First-principles data

Within DFT-PBEsol, Cs5HBr4 [C2/m] is found to have a formation energy per atom of -1.6 eV per atom. Within DFT-r2SCAN, LiSeO3F [C2/m, monoclinic] (remark: doubtful: it includes the strain energy of another functional's geometry) is found to have a formation energy per atom of -1.4 eV per atom. Al6P5Sb [P3m1, trigonal] was studied in rev-vdW-DF2, where its theoretical lowest direct bandgap equals 0.426 eV. SrNiAuZn2 [Cmcm, orthorhombic] was studied in r2SCAN+rVV10 (remark: doubtful), where its density of states within about 0.2 eV of the Fermi energy equals 0.519 states/eV per atom. ilmenite-type calcium stannate was studied in PBE0, where its theoretical E_gap equals 5.6 eV. Experimentally, CaSnO3 (R-3) has a band gap of 4.4 eV (powder, optical absorption). Zr2ZnGa5 [Cmmm] was studied in PET-MAD-S 1.6 (machine-learned potential), where its atomic volume equals 17 Å³ per atom. Within vdW-DF3-opt1, La2AuSb [P4/mmm] is found to have an atomic volume of 28 Å³ per atom. AuIn5S4Se4 [P-42m, tetragonal] was studied in DFT-PBEsol, where its bulk modulus equals 31 GPa. Zr3HfN2 [Amm2, orthorhombic] was studied in TPSS (remark: doubtful: it includes the strain energy of another functional's geometry), where its formation energy per atom equals -1.3 eV per atom. Within PBEsol+DMFT, SrCaRu2P2 [Imma, orthorhombic] is found to have a maximum dynamically screened moment of a d shell in the paramagnetic state of 0.056 Bohr magnetons, a largest instantaneous d-shell moment m_inst of 1.414 Bohr magnetons and a m*/m_band of 1.047. Cd2Zn3Se3Te2 [R3m, rhombohedral] (-1% (11-20) biaxial strain) was studied in PET-OMat-S (machine-learned potential) (remark: without LO-TO splitting), where its highest Γ-point phonon frequency equals 221 cm-1. Within rVV10, La2IrNi [R3m, rhombohedral] (remark: without LO-TO splitting) is found to have a highest Γ-point phonon frequency of 249 cm-1.